First-principles data

With PBE+U, we obtain for Cs2Ag3CrO4 in Ibam a lattice parameter a of 5.821 Å, a unit cell dimension b of 11.61 Å and a lattice parameter c of 12.87 Å.

Calculations on Eu2CrGa8 in #123 with PBE+U yield a lattice parameter a of 4.452 Å and a lattice parameter c of 11.48 Å.

Calculations on YGaAlN3 in #8 (uniaxial strain ε = -0.75% along [001]) with PBE yield a lattice parameter a of 5.873 Å, a unit cell dimension b of 10.28 Å, a lattice parameter c of 5.190 Å, a ρ of 4.825 g/cc, a mean nearest-neighbour (NN) spacing of 1.980 Å and a minimum first-shell distance around N of 1.893 Å.

Calculations on Bi2Se3 in #62 (pressurized to 1.5 GPa) with LDA yield a lattice parameter a of 11.35 Å, a unit cell dimension b of 4.044 Å, a lattice parameter c of 11.16 Å, a ρ of 8.491 g/cc, a mean nearest-neighbour (NN) spacing of 2.786 Å and a minimum first-shell distance around Bi of 2.743 Å. Measurements on Bi2Se3 (Pnma) find a = 11.83, b = 4.09, c = 11.62 Å (diffraction, on the paper's own axes). Measurements on Bi2Se3 (paraguanajuatite, R-3m) at ambient pressure find a density of 7.68 g/cm³ (single crystal).